{"formula": "nickel metavanadate (NiV2O6)", "sg": "P-1", "experiment": "a = 4.789, b = 7.162, c = 8.816 Å (powder, X-ray diffraction, on the paper's own axes)", "xc": "DFT (PBEsol)", "lattice constant a [Å]": 4.743, "lattice constant b [Å]": 7.057, "lattice constant c [Å]": 8.686, "density [g/cm³]": 4.514, "mean distance to the nearest neighbour [Å]": 1.727}
{"formula": "Al1 O4 Sc1 Zn1", "sg": "R3m", "case": "(0001) biaxial strain, ε = -1.5%", "xc": "DFT-LDA", "lattice constant a [Å]": 3.141, "lattice constant c [Å]": 25.36, "density [g/cm³]": 4.629, "mean distance to the nearest neighbour [Å]": 1.902, "shortest distance from Zn to its first shell of neighbours [Å]": 1.923, "longest distance from Zn to its first shell of neighbours [Å]": 1.945}
{"formula": "chalcopyrite copper gallium telluride", "case": "(001) biaxial strain, ε = +1.6%", "experiment": "unstrained CuGaTe2 (chalcopyrite, I-42d): a = 6.013, c = 11.92 Å, density = 5.99 g/cm³", "xc": "DFT (PBE)", "lattice constant a [Å]": 6.193, "lattice constant c [Å]": 11.96, "density [g/cm³]": 5.625, "mean distance to the nearest neighbour [Å]": 2.630, "shortest distance from Ga to its first shell of neighbours [Å]": 2.696, "longest distance from Ga to its first shell of neighbours [Å]": 2.696}
{"formula": "ScMnNi4In2", "sg": "R-3m", "case": "+1.5% biaxial strain in the (0001) plane", "xc": "DFT (PBE)", "lattice constant a [Å]": 4.432, "lattice constant c [Å]": 21.21, "density [g/cm³]": 7.792, "mean distance to the nearest neighbour [Å]": 2.600, "shortest distance from Ni to its first shell of neighbours [Å]": 2.564, "longest distance from Ni to its first shell of neighbours [Å]": 3.212}